Computed values

| formula | symmetry | system | experiment | functional | remark | result |
|---|---|---|---|---|---|---|
| Gd2PbSe4 | I-42d, No. 122 | - | - | PBE+U | - | largest local magnetic moment (spin contribution) 6.880 Bohr magnetons |
| Sn3S5Se | P3m1, No. 156 | - | - | PBE+D3(BJ) | - | unit cell dimension a 3.692 Å; c 17.47 Å; mass density 4.793 g/cc; average nearest-neighbor distance 2.599 Å; min. Se–1NN distance 2.683 Å; largest Se–ligand distance in the first coordination shell 2.683 Å |
| Cu3TaAs2I2 | Cmm2 | +0.75% biaxial strain in the (010) plane | - | HSE06 | - | computed Eg 1.07 eV |
| BiSbS3 | - | sheet | - | PET-OMat-S (machine-learned potential) | - | softest optical mode frequency at q = 0 (negative if unstable) 41.86 cm⁻¹ |
| LiBeN | P21/c | - | volume = 8.58 Å³/atom (diffraction) | r2SCAN+D4 | - | volume 8.3 A^3/atom |
| HfMoWTiO8 | Pmmm, No. 47 | biaxially strained by -2% in the (100) plane | - | PBE | - | unit cell dimension a 3.100 Å; b 6.614 Å; c 6.778 Å; mass density 7.576 g/cc; average nearest-neighbor distance 2.015 Å; min. Mo–1NN distance 2.035 Å |
| In2Ga2AsSb3 | R3m, No. 160 | - | - | PBE+D3(BJ) | - | modulus of rigidity (Hill average) 22.19 GPa; Hill-averaged Young's modulus 57.52 GPa; C11 79.26 GPa; C12 36.91 GPa; C13 26.28 GPa; C33 85.97 GPa |
| cupric oxide (CuO) | P42/mmc, No. 131 | - | - | r2SCAN | - | DOS within ~0.2 eV of EF 0.531 states/eV per atom; average electron speed at the Fermi level 3.092 10⁵ m/s |
| ZrSi5C6 | P3m1, No. 156 | - | - | HSE06 | - | computed Eg 1.31 eV |
| ScBiO3 | R32 | - | ScBiO3 (C2): volume = 13.73 Å³/atom (diffraction) | PBE | - | volume 14.3 A^3/atom |
| Hf2GeSiO8 | Cmmm | - | - | MACE-MPA-0 (machine-learned potential) | - | formation energy -2.89 eV atom⁻¹ |
| CrN | I4/mmm | -1% uniaxial strain along [001] | - | PBEsol | - | computed Eg 0.00 eV |
| PbGe2 | P-6m2, No. 187 | - | - | AM05 | - | volume 28.9 A^3/atom |
| RbInS2 | I-42d, No. 122 | 3 GPa | - | PBEsol | - | harmonic mean of the directional hole effective masses 0.607 m0 |
| Mn3Ni3O8 | R-3m, No. 166 | - | - | PBE+U | - | largest local magnetic moment (spin contribution) 4.300 Bohr magnetons |
| RbMgBi | P4/nmm | on the lattice of KMgBi | - | r2SCAN | - | harmonic mean of the directional hole effective masses 0.433 m0; modulus of rigidity (Hill average) 13.08 GPa; Hill-averaged Young's modulus 34.10 GPa; C11 58.18 GPa; C12 11.42 GPa |
| copper aluminum ditelluride (CuAlTe2) | P3m1, No. 156 | (0001)-plane biaxial strain: -3%, cell clamped out of plane | - | PBEsol | without LO-TO splitting | maximum zone-center phonon frequency (no LO-TO splitting) 369 cm⁻¹ |
| luzonite-type InGa3As4 | - | - | - | GFN1-xTB (tight binding) | - | HV (empirical estimate) 3.583 GPa; longitudinal sound velocity vl (polycrystalline) 4.173 km/s; polycrystalline shear wave velocity 2.112 km/s; elastic-constant Debye temperature TD 243.2 K |
| orthorhombic chromium vanadate | Cmcm, No. 63 | - | - | PBEsol | not the ground state | magnetic moment per atom 0.50 μB/atom |
| Hf3SiO8 | Immm, No. 71 | [010] axis strained uniaxially by -0.8% | - | PBEsol | - | largest Si–ligand distance in the first coordination shell 1.915 Å; average transverse strain 0.099 % |
| MoVS4 | P-6m2, No. 187 | (0001)-plane biaxial strain: +1.5%, cell clamped out of plane | - | rev-vdW-DF2 | - | magnetic moment per atom 0.13 μB/atom |
| RuPt | P-6m2, No. 187 | 6 GPa | - | PET-MAD-S 1.6 (machine-learned potential) | - | volume 14.1 A^3/atom |
| InGaNAs | R3m | - | - | WC | - | formation energy -0.18 eV atom⁻¹ |
| Co | Fm-3m | - | bulk modulus = 187 GPa (fcc) | PBEsol | - | bulk modulus B 244 GPa |
| InGaAlSb3 | P3m1, No. 156 | [1-100] axis strained uniaxially by +1% | - | PBEsol | - | unit cell dimension a 4.458 Å; c 10.84 Å; mass density 5.171 g/cc; average nearest-neighbor distance 2.682 Å; min. Ga–1NN distance 2.659 Å; largest Ga–ligand distance in the first coordination shell 2.699 Å |
| BiSbTe3 | P21/m, No. 11 | biaxially strained by +0.5% in the (001) plane | - | MACE-MPA-0+D3(BJ) (machine-learned potential) | - | elastic strain energy 0.267 meV atom⁻¹; mean in-plane stress (negative in compression) 0.256 GPa |
| rutile titanium dioxide | P42/mnm, No. 136 | - | highest zone-centre phonon = 826 cm⁻¹ (rutile, B2g, highest Raman-active mode) | vdW-DF | without LO-TO splitting | maximum zone-center phonon frequency (no LO-TO splitting) 763 cm⁻¹ |
| HfGe2TiO8 | Pmm2 | - | - | PBE+D3(BJ) | - | unit cell dimension a 3.069 Å; b 3.681 Å; c 11.88 Å; mass density 6.183 g/cc; average nearest-neighbor distance 1.888 Å; min. O–1NN distance 1.809 Å |
| Hg2CrO4 | - | freestanding sheet | - | PBE | doubtful | average nearest-neighbor distance 1.787 Å; vertical distance between the top and bottom atoms 6.085 Å; unit cell dimension a 5.341 Å; b 6.519 Å |
| ZrSSe | P-3m1, No. 164 | - | - | GFN1-xTB (tight binding) | doubtful: it relaxed to a cell whose proportions differ from the given one's by over 8% | volume 22.9 A^3/atom |
| VB2 | P6/mmm | on the lattice of TaB2 | unstrained VB2 (P6/mmm): Debye temperature = 880 K | PBE | - | elastic-constant Debye temperature TD 879.7 K |
| TaTe4 | P4/mcc | - | TaTe4 (P4cc): volume = 28.89 Å³/atom (diffraction) | PBE | - | volume 30.4 A^3/atom |